Calculated properties

Compound  Space group  Case  Functional  Remark  Result  measured
NaCl-type scandium monophosphide  -  -  DFT-PBEsol  -  electron-phonon coupling constant λ 0.118; electrons' mean free path at 300 K 30.56 nm  -
Nb4CN2  I4/mmm  -  DFT (r2SCAN)  -  formation energy -0.98 eV/atom  -
ordered Hf0.25Zr0.75N  I4/mmm  -  DFT (r2SCAN)  -  volume 11.9 Å³/atom  -
white tin (elemental tin)  -  -  GFN1-xTB (tight binding)  -  volume 22.2 Å³/atom  volume 27.05 Å³/atom (diffraction)
hcp zinc metal  -  biaxial ε∥ = -1.2%, (0001) plane  DFT (r2SCAN)  -  resistivity times mean free path, ρλ (along c) 7.231 10⁻¹⁶ Ω m²; mean in-plane stress, positive in tension -3.121 GPa  -
D022 TaAl3  I4/mmm  -  DFT-PBEsol  -  lattice constant a 3.830 Å; lattice constant c 8.504 Å; density 6.971 g/cm³; mean distance to the nearest neighbour 2.709 Å  a = 5.433 Å (D0_22, enlarged cell, a is sqrt2 times conventional), density 7.02 g/cm³ (given as specific gravity)
digallium trisulfide  C2/m  -  DFT (r2SCAN)  -  density 4.018 g/cm³; mean distance to the nearest neighbour 2.302 Å; lattice constant a 15.68 Å; lattice constant b 3.635 Å; lattice constant c 7.002 Å; β of the conventional cell 102.6 °  Ga2S3 (Cc): density 3.65 g/cm³ (298 K)
InB3N4  P-43m  -  PET-OMat-S (machine-learned potential)  -  shear modulus (Hill average) 119.5 GPa; Young's modulus (Hill average) 310.0 GPa; elastic constant C11 410.1 GPa; elastic constant C12 176.0 GPa; elastic constant C44 121.2 GPa; Poisson's ratio (Hill average) 0.297  -
plumbous chloride  Fm-3m  -  rSCAN  -  electron effective mass 0.47 m_e  -
SnZnS2  P-4m2  -  DFT-PBEsol  -  volume 25.0 Å³/atom  -
GaB3P4  P-43m  -  PBE+D3(BJ)  doubtful: it includes the strain energy of another functional's geometry  energy of mixing from BP and GaP in the F-43m structure 228.6 meV/atom  -
MoCo2Al  P4/mmm  -  DFT-PBE  -  density of states within about 0.2 eV of the Fermi level 0.468 states/eV per atom; mean Fermi velocity 3.888 10⁵ m/s  -
B2 ScAg  -  -  DFT-PBEsol  -  density of states within about 0.2 eV of the Fermi level 0.837 states/eV per atom; mean Fermi velocity 4.460 10⁵ m/s; Drude plasma energy (mean over directions) 5.001 eV; resistivity times mean free path, ρλ (mean over directions) 10.30 10⁻¹⁶ Ω m²  -
AgCuTi  P3m1  -  EAM (force field)  without LO-TO splitting  highest zone-center phonon 241 cm-1  -
niobium indium carbide MAX phase  -  -  DFT (LDA)  -  density of states within about 0.2 eV of the Fermi level 0.445 states/eV per atom  -
wurtzite beryllium monoxide  -  under 5 GPa pressure  GW (G0W0 from PBE)  -  theoretical band gap 10.66 eV  BeO (P63mc) at ambient pressure: band gap 10.59 eV (ground-state structure, not zinc-blende)